Simulation summary

rMS-RPBEl run on monoclinic ScBi3Fe2O9 in C2/m, No. 12 finished: total magnetic moment per atom = 0.2 μB per atom
WC run on Heusler MnCo2Si in Fm-3m, No. 225, under biaxial strain of +1.6% in the (001) plane, other dimensions fixed finished: total magnetic moment per atom = 1.2 μB per atom; vs observed: unstrained MnCo2Si (L2_1 Heusler, Fm-3m): saturation moment per atom 1.25 μB
PBEsol+U+SOC run on rhombohedral RbPrSe2 in R-3m, No. 166, at 0.5 GPa finished: total magnetic moment per atom = 0.5 μB per atom
r2SCAN meta-GGA run on rhombohedral Mn2CrGeS6 in R3, No. 146, uniaxial strain ∥ [0001]: +3% finished: total magnetic moment per atom = 1.0 μB per atom
PBEsol+SOC run on orthorhombic MoTlO4 in Cmmm, No. 65 finished: total magnetic moment per atom = 0.2 μB per atom
r2SCAN meta-GGA run on orthorhombic PtPdNi5 in Imm2, No. 44, in the CoPdNi5 lattice finished: total magnetic moment per atom = 0.6 μB per atom
r2SCAN meta-GGA run on NpH3 in P-3m1 finished: total magnetic moment per atom = 0.0 μB per atom
PBEsol+U+SOC run on monoclinic AmBr2 in P21/c, No. 14 finished: total magnetic moment per atom = 2.2 μB per atom
HSE06 hybrid DFT run on AuCu3-type PuAl3, under biaxial strain of +4.5% in the (001) plane finished: total magnetic moment per atom = 0.0 μB per atom
vdW-DF-cx run on tetragonal NbAu2Co in P4/mmm, No. 123 finished: total magnetic moment per atom = 0.3 μB per atom
r2SCAN meta-GGA run on tetragonal Mn4CuAl5 in P4/mmm, No. 123 finished: total magnetic moment per atom = 1.1 μB per atom
optPBE-vdW run on tetragonal Pd12CoSn3 in P4/mmm, No. 123 finished: total magnetic moment per atom = 0.2 μB per atom
DFT-LDA run on cubic SrMnGa3 in Pm-3m, No. 221 finished: total magnetic moment per atom = 0.0 μB per atom
mBEEF run on orthorhombic Pb2FeTaO6 in Pmm2, No. 25, uniaxial strain ∥ [001]: +2% (remark: not the ground state) finished: total magnetic moment per atom = 0.5 μB per atom
HSE06 hybrid DFT run on orthorhombic Ir3Co in Imm2, No. 44, parallel (FM) spin order finished: total magnetic moment per atom = 0.7 μB per atom
rev-vdW-DF2+SOC run on tetragonal MnFeS2 in P-4m2, No. 115 (remark: doubtful: the run may have ended in a false, metastable or unconverged electronic or spin state) finished: total magnetic moment per atom = 0.2 μB per atom
mTASK run on Y2Ru2O7 pyrochlore, uniaxial strain ∥ [001]: -1.5% finished: total magnetic moment per atom = 0.4 μB per atom
HSE12s run on orthorhombic PdCo2PtGe2 in Amm2, No. 38, at 4.5 GPa finished: total magnetic moment per atom = 0.0 μB per atom
mBJ run on rhombohedral MoSbF6 in R-3, No. 148, in the MoBiF6 lattice finished: total magnetic moment per atom = 0.4 μB per atom
MS-B86bl run on rhombohedral RbIn2TiCl6 in R3, No. 146 finished: total magnetic moment per atom = 0.1 μB per atom
HSE06 hybrid DFT run on trigonal VTi2Si2C5 in P3m1, No. 156 finished: total magnetic moment per atom = 0.1 μB per atom
HLE17 run on trigonal BaMn2F6 in P-31m, No. 162, in the PbMn2F6 lattice finished: total magnetic moment per atom = 1.1 μB per atom
LAK run on AuCuFe2O4 in P-6m2 finished: total magnetic moment per atom = 1.3 μB per atom
r2SCAN meta-GGA run on double perovskite Ba2NiMoO6 in Fm-3m finished: total magnetic moment per atom = 0.2 μB per atom
DFT (PBEsol) run on Heusler TaCo2Al, under biaxial strain of +0.5% in the (001) plane (remark: doubtful: the smearing may have much effect on the result) finished: total magnetic moment per atom = 0.5 μB per atom; vs observed: unstrained TaCo2Al (Fm-3m): saturation moment per atom 0.375 μB
TASK run on monoclinic KRuO3 in P21/m, No. 11 finished: total magnetic moment per atom = 0.2 μB per atom
HSE06 hybrid DFT run on CuAl2O4 spinel finished: total magnetic moment per atom = 0.1 μB per atom
rev-vdW-DF2 run on rhombohedral Hf2MoS6 in R-3, No. 148, at 2 GPa finished: total magnetic moment per atom = 0.1 μB per atom
OFR2 run on tetragonal NpCuPO in P4/nmm, No. 129 finished: total magnetic moment per atom = 0.8 μB per atom
HSE06 hybrid DFT run on Hf2MnCo3 in R-3m finished: total magnetic moment per atom = 1.0 μB per atom
DFT (PBEsol) run on cubic Mo4CoRh in F-43m, No. 216 finished: total magnetic moment per atom = 0.2 μB per atom
DFT (PBEsol) run on cubic Cs2ReCl6 in Fm-3m, No. 225 finished: total magnetic moment per atom = 0.3 μB per atom